Calculated properties

crystal & space group & system & method & remark & result & measured \\
\hline
Ni5Cu7 & P3m1 & - & MS-PBEl & - & density of states within about 0.4 eV of the Fermi level 0.640 states/eV per atom; spin polarisation near the Fermi level -42.76 %; largest spin moment on one atom 0.811 μB & - \\
hexagonal MgCuP & P$\bar{6}$2m & - & PET-OMat-S (machine-learned potential) & - & volume 14.9 Å³ per atom & - \\
tetragonal BaNb$_7$O$_9$ & P4/mmm & Se-on-O substitution (Se$_\text{O}$) (site 1 of 4), 1 in 18 & r2SCAN & - & lattice constant a 4.213 Å; lattice constant c 13.04 Å; mean distance from the doped site to its 2 nearest neighbours 2.492 Å; change in volume per atom 5.323 % & - \\
monoclinic Ta$_2$PdS$_6$ & C2/m & - & HSE06+D3(BJ) & doubtful & calculated band gap 0.24 eV & Ta2PdS6 (C2/m): band gap = 0.82 eV (nanostructure, 3 layers) \\
tetragonal Ti$_2$Sn & I4/mmm & neutral interstitial O (O$_\text{i}$), 27-atom cell, Sn-rich & LDA & doubtful: it includes the strain energy of another functional's geometry & formation energy -5.44 eV & - \\
wurtz-stannite Cu$_2$CdSiSe$_4$ & - & Te-on-Cu substitution (Te$_\text{Cu}$), 1 in 8 & DD-RSH-CAM & - & calculated widest gap near the Fermi level 1.125 eV; calculated gap between filled and empty levels 1.125 eV; net spin moment of the cell 1 μB; largest spin moment on one atom 0.318 μB & - \\
tetragonal TaRh$_2$ (101) surface & I4$_1$/amd & 7.6 Å film & r²SCAN+SOC & - & density of states within about 0.2 eV of the Fermi level 0.697 states/eV per atom & - \\
rhombohedral KTlI$_2$ & R$\bar{3}$m & Cd-on-Tl substitution (Cd$_\text{Tl}$), 1 in 7 & HSE06 & doubtful & largest spin moment on one atom 0.553 μB & - \\
HfZrI3BrCl2 & P1 & - & MACE-MPA-0 (machine-learned potential) & doubtful: it includes the strain energy of another functional's geometry & energy of mixing from HfZrI4Cl2 and HfZrBr4Cl2 in the C2 structure -1.988 meV/atom & - \\
cubic W$_6$PtAl & Pm$\bar{3}$ & - & BEEF-vdW & - & formation energy -0.03 eV per atom & - \\
CsK2CdF5 & Immm & - & HSE06 & - & formation energy -2.66 eV per atom & - \\
orthorhombic Fe$_2$CoAl & Pmmm & Si-on-Al substitution (Si$_\text{Al}$), 1 in 8 & MACE-MPA-0 (machine-learned potential) & - & substitution energy -0.28 eV & - \\
monoclinic In$_3$P$_2$Sb & Cm & - & MS-PBEl & doubtful: it includes the strain energy of another functional's geometry & formation energy -0.13 eV per atom & - \\
trigonal BaSrIr$_2$O$_6$ & P3m1 & - & LDA & doubtful: it includes the strain energy of another functional's geometry & energy of mixing from BaIrO3 and SrIrO3 in the P63mc structure 6.043 meV/atom & - \\
monoclinic Ta$_2$W$_2$MoRu$_5$ & P2/m & neutral Ru vacancy (V$_\text{Ru}$) (next to 2 Mo, 5 Ru, 2 Ta and 4 W), 30-atom cell, from the pure elements & PBEsol & - & formation energy 2.57 eV & - \\
orthorhombic GeSi$_2$ (001) surface & Pmna & 11.0 Å film, hydrogen-capped & PBEsol & - & electron affinity 3.85 eV & - \\